Simulation summary

Calculations on Bi$_3$InSe$_6$ [No. 6] with r²SCAN+rVV10 yield a calculated E$_{gap}$ of 0.89 eV. In the lab, Bi1.5In0.5Se3 (alloy, R-3m) shows a band gap of 0.6 eV (film, optical). Calculations on SmHO [No. 129] with DFT-r2SCAN (remark: 4f levels left out) yield a calculated E$_{gap}$ of 2.36 eV. With DFT-HSE06, we obtain for bayerite Al(OH)$_3$ a calculated E$_{gap}$ of 7.59 eV. With DFT-HSE06, we obtain for Cu(C$_4$H$_4$N$_2$)(NO$_3$)$_2$·2H$_2$O [No. 15] a calculated E$_{gap}$ of 4.09 eV. Calculations on cadmium thiogallate (CdGa$_2$S$_4$) with DFT-HSE06 yield a calculated E$_{gap}$ of 3.37 eV. In experiments on it, the band gap is 3.44 eV. Calculations on alpha-Al$_2$O$_3$ [No. 167] with GW (G₀W₀@HSE06) yield a calculated E$_{gap}$ of 10.00 eV. As measured, Al2O3 (R-3c) has a band gap of 8.8 eV (α, direct). With DFT-r2SCAN, we obtain for K6MnTe4 [P63mc] a calculated E$_{gap}$ of 2.12 eV. With r²SCAN+rVV10, we obtain for ordered Sn$_{0.25}$Ge$_{0.75}$Te [No. 160] a calculated E$_{gap}$ of 0.10 eV.